## rhombohedral HfO6SiZn2 in #146
MACE-MPA-0 (machine-learned potential) results
lowest optical phonon at the zone centre (negative if imaginary): 97.86 cm⁻¹

## cubic SrF2 in Fm-3m
PBE results
lowest optical phonon at the zone centre (negative if imaginary): 195.2 cm⁻¹
mean electronic relative permittivity: 2.215
experimental value: electronic permittivity = 2.07 (on a single crystal)

## pyrite-type iridium diselenide
PET-OMAD-S (machine-learned potential) results
lowest optical phonon at the zone centre (negative if imaginary): 79.84 cm⁻¹

## zinc-blende gallium(III) arsenide, +1% [111] uniaxial strain
PBE results
lowest optical phonon at the zone centre (negative if imaginary): 252.2 cm⁻¹

## trigonal Ge2SiSn in #156
r2SCAN results
lowest optical phonon at the zone centre (negative if imaginary): 54.71 cm⁻¹

## ilmenite-type LN in #148
PBEsol results
lowest optical phonon at the zone centre (negative if imaginary): 168.4 cm⁻¹

## trigonal AlGaN2 in #156
PET-OMat-S+D3(BJ) (machine-learned potential) results
lowest optical phonon at the zone centre (negative if imaginary): 182.4 cm⁻¹

## Al3InP4 in Amm2, +0.75% uniaxial strain along [100]
PBE results
lowest optical phonon at the zone centre (negative if imaginary): 67.99 cm⁻¹
mean electronic relative permittivity: 8.776

## cubic BiHg3 in #225
PBEsol results
lowest optical phonon at the zone centre (negative if imaginary): 52.00 cm⁻¹

## wurtzite AlSb in P63mc
WC results
lowest optical phonon at the zone centre (negative if imaginary): 45.59 cm⁻¹

## alpha-quartz silicon dioxide in #154, -3% equibiaxial strain in (0001), other strain components zero
PET-MAD-S 1.6 (machine-learned potential) results
lowest optical phonon at the zone centre (negative if imaginary): 137.9 cm⁻¹

## hexagonal zirconium monocarbide in #186, using the SnC cell parameters
PET-OMat-S (machine-learned potential) results
lowest optical phonon at the zone centre (negative if imaginary): 75.06 cm⁻¹